Crystal	Space group	System	Method	Remark	Result	lab value
HfNbSnS6	P3m1	Zr substituting for Hf, 1 in 4	MACE-MPA-0 (machine-learned potential)	doubtful: it includes the strain energy of another functional's geometry	substitutional energy 0.2 eV	-
Si2AsP	-	sheet	RPBE	doubtful	electron affinity χ 3.7 eV	-
delafossite silver gallate(112̄0)	R3̄m, #166	thickness t = 9.0 Å	r²SCAN	-	theoretical lowest direct bandgap 1.093 eV	bulk AgGaO2 (β, Pna21): band gap = 2.1 eV
PbSnSSe	R3m	-	GGA-PBE	-	wavenumber of the lowest-lying optical phonon at the Brillouin zone centre (negative if imaginary) 25.83 cm^-1	-
InAl2P2As	P3m1	(11-20) surface, 8.0 Å film	HSEsol	-	electron affinity χ 4.0 eV	-
alpha-copper indium selenide(110)	-	thickness t = 6.1 Å	DFT-LDA	-	ionisation energy 5.4 eV	CuInSe2 (I-42d): ionisation energy = 5.65 eV (single crystal, (011) face, photoelectron spectroscopy)
Hf3TiO8	I-42m	-	GGA-PBE	-	formation enthalpy -3.4 eV per atom	-
In₂SeS	R3m, #160	nanosheet, 1-layer	PBE+D3(BJ)	-	⟨d_NN⟩ 2.599 Å; distance between the outermost atomic planes 5.289 Å; lattice parameter a 3.948 Å	-
tin(II) oxide	-	nanosheet	r²SCAN+rVV10	doubtful: the cells may differ in a second way, such as a distortion that only some of them made, so their differences needn't come from the stated change	ionisation energy 5.7 eV	-
MgCdZn2S4	P3m1	(11-20) surface, 9.8 Å film	GGA-PBEsol	-	specific surface energy 0.4 J/m²	-
caesium hafnium chloride(110)	Fm3̄m, #225	thickness t = 10.9 Å	r²SCAN	-	theoretical electronic band gap 4.5 eV	bulk Cs2HfCl6 (Fm-3m): optical gap = 5.6 eV (powder, photoluminescence excitation maximum of the intrinsic 375 nm emission)
AuCa₃(100)	Pnma, #62	thickness t = 7.8 Å	GGA-PBEsol	-	DOS near E_F (about ±0.2 eV) 0.787 states/eV per atom	-
B₅P₃As₂	Imm2, #44	S-for-P substitution (SP) (site 2 of 2), 6.67% S doping	rSCAN	-	theoretical max. energy gap near E_F 1.131 eV; theoretical energy gap between occupied and unoccupied states 0.000 eV	-
rhombohedral chromic chloride	R3̄, #148	nanosheet, 2L	RPBE	-	largest local magnetic moment (spin contribution) 2.730 μB	-
AlInNSb(112̄0)	P3m1, #156	thickness t = 3.9 Å	GGA-PBE	-	ionisation energy 5.1 eV	-
fcc copper(111)	-	thickness t = 4.2 Å	revPBE	-	DOS near E_F (about ±0.2 eV) 0.354 states/eV per atom	-